Simulation summary

According to DFT (r2SCAN), a neutral W vacancy (V_W) in hexagonal Nb1 Se4 W1 [P-6m2] (periodic cell with 24 atoms) has a density of states N(E) averaged over approximately EF ± 0.4 eV of 0.670 states/eV per atom.
According to DFT-PBE, rhombohedral Ag2 Bi1 Nb1 O6 [R3] has a density of states N(E) averaged over approximately EF ± 0.4 eV of 0.513 states/eV per atom.
According to DFT-PBEsol, Cd substituting for Al (site 1 of 2) in Ni3Ag3Al2 [Pmm2] (12.5% Cd) has a density of states N(E) averaged over approximately EF ± 0.4 eV of 0.621 states/eV per atom.
According to DFT (LDA), Sc-site Sn (Sn_Sc) (12-fold site) in monoclinic As2 B1 Sc1 [Cm] (1-in-9 replacement) has a density of states N(E) averaged over approximately EF ± 0.4 eV of 0.280 states/eV per atom.
According to DFT (LDA), I substituting for Te in Sn2S2SeTe [P3m1] (under +1% of biaxial strain in the (0001) plane (on the ordered crystal's own axes), 1 in 4) has a density of states N(E) averaged over approximately EF ± 0.4 eV of 0.252 states/eV per atom.
According to DFT-PBEsol, In-site Pb (Pb_In) in NaCl-type InP (1-in-16 replacement) (remark: doubtful) has a density of states N(E) averaged over approximately EF ± 0.4 eV of 0.469 states/eV per atom.
According to PW91, rhombohedral N2 Ti1 Zr1 [R-3m] has a density of states N(E) averaged over approximately EF ± 0.4 eV of 0.409 states/eV per atom.
At the DFT-PBE level, Ti3Co2PtGeSi2 [Amm2] shows a density of states N(E) averaged over approximately EF ± 0.4 eV of 0.781 states/eV per atom and an energy relative to the composition-weighted average of Ti3Co3GeSi2 and Ti3Pt3GeSi2 in their P31m forms of -1.442 meV per atom.
At the WC level, Se-site Cl (Cl_Se) in monoclinic Cu3 Se2 [Cm] (1-in-12 replacement) (remark: doubtful) shows a density of states N(E) averaged over approximately EF ± 0.4 eV of 0.511 states/eV per atom.
At the DFT-PBEsol level, Ta-site Ti (Ti_Ta) in orthorhombic Ge6 Nb1 Ta2 [C222] (1-in-8 replacement) shows a density of states N(E) averaged over approximately EF ± 0.4 eV of 0.343 states/eV per atom.
At the DFT-PBEsol level, a neutral Au vacancy (V_Au) (site 3 of 3) in rhombohedral Au4 Y3 [R-3] (periodic cell with 28 atoms) shows a density of states N(E) averaged over approximately EF ± 0.4 eV of 0.659 states/eV per atom.
According to DFT-PBEsol, cubic C1 Mg1 Sc3 [Pm-3m] has a density of states N(E) averaged over approximately EF ± 0.4 eV of 1.003 states/eV per atom, a Voigt–Reuss–Hill shear modulus of 49.41 GPa, an E_VRH of 125.0 GPa, an elastic stiffness coefficient c11 of 134.5 GPa, an elastic stiffness coefficient c12 of 65.73 GPa and an elastic stiffness coefficient c44 of 62.99 GPa.
According to DFT-PBE, a neutral Si antisite on the Mn site (Si_Mn) in tetragonal Ca1 Mn1 Si1 [P4/nmm] (periodic cell with 24 atoms) has a density of states N(E) averaged over approximately EF ± 0.4 eV of 0.692 states/eV per atom, a spin polarization near the Fermi level of -15.13 %, a total magnetization of the cell of 13.93 Bohr magnetons and a maximum local spin moment of 2.198 Bohr magnetons.
At the DFT-PBEsol level, rocksalt HfN [Fm-3m] shows a density of states N(E) averaged over approximately EF ± 0.4 eV of 0.290 states/eV per atom.
At the DFT-PBEsol level, rhombohedral Fe1 La1 O3 [R-3c] shows a density of states N(E) averaged over approximately EF ± 0.4 eV of 0.500 states/eV per atom, a spin polarization near the Fermi level of -59.00 % and a maximum local spin moment of 2.532 Bohr magnetons. Measurements on Fe1 La1 O3 (Pnma) find an ordered moment of 4 μB (for Fe, 290 K, neutron powder diffraction).
At the vdW-DF-cx level, neutral interstitial H (H_i) in L12 HfRh3 (periodic cell with 32 atoms) shows a density of states N(E) averaged over approximately EF ± 0.4 eV of 0.853 states/eV per atom.